O6 Sn1 Sr2 Ti1 [P4/mmm, tetragonal], at 8 GPa
functional: vdW-DF-C09
cell volume per atom: 12 Å³ per atom

ordered In<sub>0.4</sub>Ga<sub>0.2</sub>Al<sub>0.4</sub>As [Cm, monoclinic]
functional: DFT-PBEsol
cell volume per atom: 25 Å³ per atom

N1 O2 Sr1 Ta1 [Pmc2<sub>1</sub>, orthorhombic]
functional: PET-MAD-S 1.6 (machine-learned potential)
shear modulus (VRH average): 85.67 GPa
polycrystalline Young's modulus (Hill): 215.5 GPa
E − E(C2/m): -16.43 meV/atom
ν (Hill average): 0.258
polycrystalline longitudinal sound velocity: 5.775 km/s
isotropic aggregate V<sub>S</sub>: 3.299 km/s

PtS2 [P-3m1], +1.6% uniaxial strain along [1-100]
functional: PBE+D3(BJ)
minimum optical phonon frequency ω<sub>min</sub> at the Γ point (imaginary modes negative): 287.8 cm^-1

Au2 Br3 Rb1 [Cmcm, orthorhombic]
functional: DFT (LDA)
CBM effective mass: 0.42 m₀

rutile TaO2 [P42/mnm], -0.5% biaxial strain in the (001) plane
functional: DFT-r2SCAN
unit-cell parameter a: 4.949 angstrom
cell parameter along the c axis: 2.865 angstrom
D<sub>calc</sub>: 10.08 g/cm3
mean distance to the closest neighbouring atom: 1.995 angstrom
minimum first-shell coordination distance d<sub>min</sub> of O: 1.995 angstrom
longest O bond length in the first coordination shell: 2.078 angstrom
measured: unstrained TaO2 (tetragonal, P42/mnm): a = 4.709, c = 3.065 Å, density = 10 g/cm³ (298 K)

ordered LaGa<sub>0.5</sub>Al<sub>0.5</sub>O<sub>3</sub> [C2/m, monoclinic], -1% biaxial strain in the (001) plane
functional: DFT (LDA)
CBM effective mass: 0.68 m₀

NbZrN2 [P4/mmm]
functional: rev-vdW-DF2
cell volume per atom: 11 Å³ per atom

CrTe2, sheet, -0.8% uniaxial strain along a shortest lattice vector
functional: DFT-r2SCAN
E<sub>vac</sub> − E<sub>F</sub>: 5.4 eV

ordered Ga<sub>0.5</sub>Al<sub>0.5</sub>P<sub>0.5</sub>Sb<sub>0.5</sub> [Pmm2, orthorhombic]
functional: DFT-PBEsol
calculated minimum direct band gap: 0.341 eV

Ga2TeSe [P-6m2], -2.4% uniaxial strain along [11-20], other dimensions held
functional: PBE+D3(BJ)
hole effective mass (harmonic mean over directions): 0.132 m₀
strain energy: 4.558 meV/atom
uniaxial normal stress (compression negative): -2.121 GPa

La3 O8 Re1 [Cmcm, orthorhombic], +1.12% shear strain between [010] and [100]
functional: DFT-PBEsol
mean distance to the closest neighbouring atom: 2.074 angstrom
minimum first-shell coordination distance d<sub>min</sub> of Re: 1.840 angstrom
longest Re bond length in the first coordination shell: 1.951 angstrom

Ta5Pt3Si8 [Pm]
functional: rev-vdW-DF2
cell volume per atom: 15 Å³ per atom

Al1 Cu1 Ni1 [Imm2, orthorhombic]
functional: WC
remark: doubtful: it includes the strain energy of another functional's geometry
E<sub>form</sub>: -0.4 eV atom⁻¹

cuprite-type Ag<sub>2</sub>O
functional: DFT-PBEsol
cell volume per atom: 17 Å³ per atom
measured: volume = 17.98 Å³/atom (diffraction)

Al4TeSe2S [P3m1]
functional: DFT (LDA)
hole effective mass (harmonic mean over directions): 0.307 m₀

4H-Ge, +0.75% biaxial strain in the (10-10) plane
functional: GFN1-xTB (tight binding)
strain energy: 1.010 meV/atom
⟨σ<sub>∥</sub>⟩ (tension positive): 0.908 GPa

As3 Ba4 [I-43d, cubic], -4.5% uniaxial strain along [001], other dimensions held
functional: PBE+D4
N(E) within ~0.4 eV of E<sub>F</sub>: 0.636 states/eV per atom
strain energy: 15.67 meV/atom
uniaxial normal stress (compression negative): -3.335 GPa

hexagonal La<sub>2</sub>O<sub>2</sub>S [P-3m1, trigonal]
functional: DFT-PBE
hole effective mass (harmonic mean over directions): 1.625 m₀

ordered PbS<sub>0.25</sub>Se<sub>0.75</sub> [Imma, orthorhombic]
functional: PET-MAD-S 1.6 (machine-learned potential)
E<sub>form</sub>: -0.7 eV atom⁻¹

ZrTiTe4 [P-3m1]
functional: DFT (LDA)
E<sub>form</sub>: -0.8 eV atom⁻¹

LaNbSe4 [I41/a], -1% biaxial strain in the (001) plane
functional: DFT-PBE
cell volume per atom: 29 Å³ per atom

F4 Fe1 Rb1 [P4/mmm, tetragonal], +3% biaxial strain in the (001) plane, other dimensions held
functional: DFT-r2SCAN
remark: doubtful: the result may have an error that comes from the set-up or the analysis
maximum local spin moment: 3.934 μ_B

Mo1 O9 Te2 [Cmmm, orthorhombic]
functional: SevenNet-l3i5 (machine-learned potential)
bulk elastic modulus: 133 GPa